DFT results

formula	space group	theory	enthalpy of formation [eV/atom]	measured
InPd₉	C2	GGA-PBE	-0.16	Pd0.9In0.1 (alloy, Fm-3m): formation enthalpy -22.61 kJ/mol (320 K, liquid-tin solution calorimetry)
La2PtAs2	P63/mmc	r2SCAN meta-GGA	-1.61	-
AsScY	P4/nmm	GGA-PBE	-1.05	-
BeNaP	P4/nmm	HSE06 hybrid DFT	-0.53	-
CoCrF₆Li	P4₂nm	r2SCAN+U	-2.87	-
NaNbO₈V₂	Pnma	r2SCAN+rVV10	-2.61	-
Br₆MnMo	R3	r2SCAN+U+rVV10	-0.89	-
Li₄Sn	R3̄m	GGA-PBEsol	-0.36	-
K₂NiS₂	Immm	r2SCAN+rVV10	-1.04	-
EuInBS3	P-6	r2SCAN+rVV10	-1.01	-
Cs2CuPaS4	Fddd	r2SCAN+rVV10	-1.28	-
AsCe₂Sb	R3̄m	r2SCAN+rVV10	-1.52	-